Calculated properties

* Pb5V3O12Cl in P63/m: HSE06 calculated band gap 3.79 eV [measured: band gap = 2.99 eV (powder, diffuse reflectance)]